Calculated properties

Q: What does optB88-vdW give for LiAlS2 [R-3m]?
A: The directional harmonic mean hole mass ⟨1/mh*⟩⁻¹ is 0.696 m_e, the Hill shear modulus is 48.51 GPa, the Hill Young's modulus EH is 116.3 GPa, the elastic stiffness coefficient c11 is 166.2 GPa and the elastic stiffness coefficient c12 is 39.06 GPa.

Task: estimate the r²SCAN+rVV10 result for HfSiS [P4/nmm].
Answer: lowest zone-centre optic mode frequency (negative when imaginary) 104.5 cm-1

Q: What does PBE give for Cd3Hg3S4Se2 [Cm] (+1.6% uniaxial strain along [100])?
A: The computed bandgap is 0.00 eV.

Q: What does PBE give for hawleyite (CdS) (under 1 GPa pressure) (remark: without LO-TO splitting)?
A: The top zone-centre optical mode is 225 cm-1.
Experimentally, CdS (F-43m) has a highest zone-centre phonon of 246 cm⁻¹ (film, 4.1 nm, 100 K, in situ resonant Raman).

Q: What does SevenNet-0+D3(BJ) (machine-learned potential) give for HfZrO4 [I4_1/a]?
A: The mean atomic volume is 11.3 Å3/atom.

Q: What does PBE give for NiFe [Pm-3m]?
A: The E_f is 0.08 eV/atom.

Task: estimate the PBE result for Zr3HfO8 [I-42m].
Answer: CBM effective mass 0.84 m_e

Task: estimate the r2SCAN result for FeNi4Ag3O8 [C2/m].
Answer: maximum spin magnetic moment on a single atom 3.960 Bohr magnetons

Task: estimate the r2SCAN result for Hf3S4Se2 [P-3m1].
Answer: directional harmonic mean hole mass ⟨1/mh*⟩⁻¹ 0.275 m_e

Task: estimate the r²SCAN+D3(BJ) result for HgMg3S2Se2 [P3m1].
Answer: elastic stiffness coefficient c33 85.51 GPa, elastic stiffness coefficient c44 14.82 GPa, Poisson's ratio (Voigt–Reuss–Hill average) 0.362, vL (polycrystal) 4.357 km s⁻¹, S-wave velocity of the polycrystalline material 2.025 km s⁻¹ and Debye temperature ΘD from the average sound velocity 232.2 K

Q: What does PBEsol give for Zr6NbN7 [R-3m] (-1% (0001) biaxial strain)?
A: The a is 3.170 Å, the lattice constant c is 55.28 Å, the density is 7.643 g/cm³, the avg. NN distance rNN is 2.250 Å, the minimum first-shell distance around Nb is 2.215 Å and the maximum first-shell bond length around niobium is 2.215 Å.

Task: estimate the r2SCAN result for Ca2BiTaO6 [P4/mmm].
Answer: density 6.326 g/cm³, avg. NN distance rNN 2.209 Å, a 4.206 Å, lattice constant c 8.399 Å and mean distance d_avg of the 12 nearest atoms from the Ca site 2.977 Å